Simulation summary

Crystal; Space group; Case; lab value; Method; Result
In₇Te₁₀; R32, #155; at 4.5 GPa; -; r2SCAN; mh* (harmonic average over directions) 1.438 m0
antifluorite Rb₂O; Fm3̄m, #225; -; -; evGW@r²SCAN; calculated minimum vertical band gap 4.264 eV
PbO2; Fm-3m; at 1.5 GPa; PbO2 (P42/mnm) at ambient pressure: volume 13.87 Å³/atom (diffraction); PBEsol; average volume per atom 12.5 Å3/atom
EuOI; P4/nmm, #129; -; -; HSE06+D3(BJ); total magnetic moment per atom 2.00 μB/atom